Simulation summary

Task: estimate the DFT-PBEsol result for a (001)-oriented triclinic IrTe2 surface (P-1) (film thickness 8.5 Å).
Answer: work function 4.87 eV
Experiment gives IrTe2 (P-3m1) a work function of 5.3 eV (single crystal, (001) face, 298 K, photoemission secondary-electron edge).

Task: estimate the rev-vdW-DF2 result for the (100) surface of Ga4AlPSb4 (Imm2) (6.4 Å film) (remark: doubtful: it includes the strain energy of another functional's geometry).
Answer: surface energy 0.64 J/m2

Task: estimate the DFT-PBEsol result for TaCoNi (I4mm) (remark: without LO-TO splitting).
Answer: highest zone-center phonon frequency 250 cm-1

Task: estimate the DFT-PBEsol result for Ga4Al3As7 (P1).
Answer: computed widest gap near the Fermi level 1.067 eV and computed gap between filled and empty levels 1.067 eV

Q: What does HSE12 give for a substitutional beryllium impurity (BeSe) in Se (P3121) (5.56% Be doping)?
A: The computed widest gap near the Fermi level is 1.192 eV and the computed gap between filled and empty levels is 1.192 eV.
In experiments on undoped Se (hexagonal (grey, metallic), P3121), the band gap is 1.79 eV (300 K).

Task: estimate the DFT (r2SCAN) result for substitutional scandium on the hafnium site (ScHf) in HfTaB4 (P6/mmm) (substituted fraction x = 1/4).
Answer: density of states within about 0.4 eV of the Fermi level 0.198 states/eV per atom

Q: What does SG4 give for a (001)-oriented BaHfS3 surface (Pnma) (film thickness 13.8 Å)?
A: The ionization energy is 5.63 eV.

Task: estimate the hybrid DFT (HSE06) result for a (110)-oriented MoRh4Pt4 surface (I4/mmm) (film thickness 11.5 Å).
Answer: density of states within about 0.2 eV of the Fermi level 0.705 states/eV per atom